Calculated properties

Ge4Si5C3 (P3m1) by r2SCAN+D3(BJ) → formation energy 0.74 eV/atom
GePb₄C₅ (R3m) by r2SCAN+rVV10 (remark: doubtful: it includes the strain energy of another functional's geometry) → formation energy 1.20 eV/atom
cubic PbTiO₃ (Pm-3m), optimization started from an orthorhombic Pmmm cell by rVV10 → formation energy -2.54 eV/atom [experiment: PbTiO3 (P4mm): formation enthalpy = -1191 kJ/mol, or -2.468 eV/atom (single crystal, 298 K, Knudsen effusion mass spectrometry with DSC heat capacities)]
NbMoSe₃Te (P3m1) by optB88-vdW → formation energy -0.64 eV/atom